Computed values

ZrTiMo2C4 (space group P-1) / r2SCAN / lattice parameter along the a axis 3.105 angstrom / lattice parameter b 5.434 angstrom / lattice parameter c 5.468 angstrom
cubic HfVF6 (space group Fm-3m) / r2SCAN / lattice parameter along the a axis 8.124 angstrom; vs experiment: a = 8.042 Å (diffraction)